Computed values

According to r²SCAN+rVV10, MoN2F4 (P-1, #2) (at p = 1 GPa) has an average volume per atom of 15 A^3/atom.
At the LDA level, grossite (CA2) shows an average volume per atom of 12 A^3/atom. In experiments on CaAl4O7 (C2/c), the volume is 12.42 Å³/atom (295 K, diffraction).
According to MACE-MPA-0 (machine-learned potential), Zn3Al (P-6m2) has an average volume per atom of 16 A^3/atom.
At the PBEsol level, Ba2ZrGeO6 (P4/mmm, #123) shows an average volume per atom of 13 A^3/atom.
At the MS-B86bl level, MoNi2Si3 (R3m, #160) shows an average volume per atom of 14 A^3/atom.
At the PBEsol level, MnFe2Rh (I4/mmm, #139) (remark: doubtful) shows an average volume per atom of 12 A^3/atom.
According to r²SCAN, high-cristobalite aluminium phosphate has an average volume per atom of 18 A^3/atom. In experiments on AlPO4 (P3221), the volume is 12.88 Å³/atom (298 K, diffraction).
At the PBEsol level, Sc2O2Te (P-3m1, #164) shows an average volume per atom of 15 A^3/atom.
At the r²SCAN+rVV10 level, MgMnGe (P4/nmm, #129) shows an average volume per atom of 17 A^3/atom. When MgMnGe (P4/nmm) is measured, the volume is 17.21 Å³/atom (diffraction).
At the SG4 level, Ca4Ir2Pt2C3N (Fmmm, #69) shows an average volume per atom of 17 A^3/atom.
According to HSE06, BaLaTe2 (R-3m, #166) (ε_biax = +1% in the (0001) plane) has an average volume per atom of 38 A^3/atom.
According to HSE06, ZnTl2 (I4/mcm, #140) has an average volume per atom of 25 A^3/atom.
At the HSE06 level, Ti5Pt3 (P-4m2, #115) shows an average volume per atom of 15 A^3/atom.
According to PBEsol, Ta2VFe2Co (C2/m, #12) has an average volume per atom of 13 A^3/atom.
According to AM05, Nb (Fddd) has an average volume per atom of 18 A^3/atom. As measured, Nb (Im-3m) has a volume of 18.56 Å³/atom (diffraction).
According to LDA, γ-germanium monoselenide has an average volume per atom of 22 A^3/atom. In experiments on GeSe (Pnma), the volume is 22.91 Å³/atom (diffraction).